{"formula": "CdHg2Zn2S5", "sg": "R3m", "xc": "PET-OMAD-S (machine-learned potential)", "B0 [GPa]": 63}
{"formula": "ZrICl", "sg": "P1", "case": "P1 order", "xc": "rVV10", "B0 [GPa]": 27}
{"formula": "YWN3", "sg": "R3c", "xc": "PBEsol", "B0 [GPa]": 200}
{"formula": "La₄AsSe₂S", "sg": "Fmmm", "xc": "SevenNet-l3i5 (machine-learned potential)", "B0 [GPa]": 71}
{"formula": "Nb3Mo2Rh", "sg": "Cmmm", "xc": "MACE-MPA-0 (machine-learned potential)", "B0 [GPa]": 242}
{"formula": "Al₃As₂Se", "sg": "P-3m1", "xc": "SevenNet-l3i5 (machine-learned potential)", "B0 [GPa]": 80}
{"formula": "Ti₂CoVSi₂", "sg": "R3m", "xc": "PBEsol", "B0 [GPa]": 158}
{"formula": "RbCaLuF6", "sg": "P-6", "xc": "PET-MAD-S 1.6 (machine-learned potential)", "B0 [GPa]": 80}
{"formula": "HfTe3Se", "sg": "Ama2", "xc": "PBEsol", "B0 [GPa]": 30}
{"formula": "Ni₂CuAl₄", "sg": "R3m", "xc": "EAM (force field)", "remark": "doubtful: it relaxed to a cell whose proportions differ from the given one's by over 8%", "B0 [GPa]": 83}
{"formula": "YFeIrSi₂", "sg": "I-4m2", "xc": "MACE-MPA-0 (machine-learned potential)", "B0 [GPa]": 157}
{"formula": "Co₄ZnIn₃", "sg": "P4/mmm", "xc": "HSE06", "B0 [GPa]": 157}
{"formula": "Hg5ZnS4Te2", "sg": "P3m1", "xc": "PBEsol", "B0 [GPa]": 52}
{"formula": "Ta₃Ti₃Ir₂", "sg": "R32", "xc": "MACE-MPA-0 (machine-learned potential)", "B0 [GPa]": 208}
{"formula": "NiPdAu₇", "sg": "P-31m", "xc": "EAM (force field)", "B0 [GPa]": 169}
{"formula": "TiWV2C4", "sg": "C2/m", "xc": "r2SCAN", "B0 [GPa]": 321}
{"formula": "Ti", "sg": "Fm-3m", "experiment": "Ti (P63/mmc): bulk modulus 105 GPa", "xc": "PBEsol", "B0 [GPa]": 114}
{"formula": "Y₂Ni₄InSi₃", "sg": "P-4m2", "xc": "SevenNet-l3i5 (machine-learned potential)", "B0 [GPa]": 131}
{"formula": "cesium tellurium iodide", "sg": "Fm-3m", "xc": "CHGNet 0.3.0 (machine-learned potential)", "B0 [GPa]": 11}
{"formula": "NbCd3", "sg": "Pm-3m", "xc": "MACE-MPA-0 (machine-learned potential)", "B0 [GPa]": 103}
{"formula": "YLu₂Au₃", "sg": "P4/mmm", "xc": "PET-OMAD-S (machine-learned potential)", "B0 [GPa]": 94}
{"formula": "Rh₇Ag", "sg": "Fm-3m", "xc": "PBEsol", "B0 [GPa]": 266}
{"formula": "MnCo₃Pd₂Ni₂", "sg": "P-4m2", "xc": "PBEsol", "B0 [GPa]": 205}
{"formula": "BaCu₃Si", "sg": "P4/nmm", "xc": "SevenNet-0 (machine-learned potential)", "B0 [GPa]": 54}
{"formula": "PbSr₄O₅", "sg": "C2/m", "xc": "PET-MAD-S 1.6 (machine-learned potential)", "B0 [GPa]": 92}
{"formula": "Ga₄P₃Bi", "sg": "I-42m", "xc": "GFN1-xTB (tight binding)", "B0 [GPa]": 57}
{"formula": "NaHF2", "sg": "R-3m", "xc": "LDA", "B0 [GPa]": 44}
{"formula": "LiZrCu₄", "sg": "F-43m", "xc": "PET-OMAD-S (machine-learned potential)", "B0 [GPa]": 115}
{"formula": "LaTlSeTe", "sg": "P-6m2", "xc": "PET-OMat-S (machine-learned potential)", "B0 [GPa]": 31}
{"formula": "NbNi₂", "sg": "Immm", "xc": "PBEsol", "B0 [GPa]": 220}
{"formula": "SrCu₄Ge₃", "sg": "P4/mmm", "xc": "r2SCAN", "B0 [GPa]": 91}
{"formula": "Y3GaO", "sg": "Pm-3m", "xc": "MACE-MPA-0 (machine-learned potential)", "B0 [GPa]": 80}